Computed values

r²SCAN predicts that the (110) sodium gallate surface (I-42d, no. 122) (5.5 Å thick film) has a theoretical minimum direct band gap of 2.935 eV.
BLYP+D3 gives the (100) Cl2Li surface (P-1, no. 2) (7.0 Å thick film) a theoretical minimum direct band gap of 2.947 eV.
HSE12 gives the (010) AlAs2In2Sb surface (Cm, no. 8) (4.3 Å thick film) a theoretical minimum direct band gap of 2.437 eV.
LDA predicts that Hf2SSe3 (Pmn21, no. 31) has a theoretical minimum direct band gap of 0.527 eV. In experiments on Hf2SSe3 (alloy, P-3m1), the band gap is 1.35 eV (300 K, optical absorption edge).
N12 predicts that the (11-20) LaRbSe2 surface (R-3m, no. 166) (17.6 Å thick film) has a theoretical minimum direct band gap of 1.945 eV.
HSE predicts that BiSeSn (P3m1, no. 156) has a theoretical minimum direct band gap of 0.410 eV.
HSE predicts that the (010) GePtTe surface (Pca21, no. 29) (18.9 Å thick film) has a theoretical minimum direct band gap of 0.716 eV.
HSE gives the (110) PoSn surface (F-43m, no. 216) (12.7 Å thick film) a theoretical minimum direct band gap of 0.973 eV.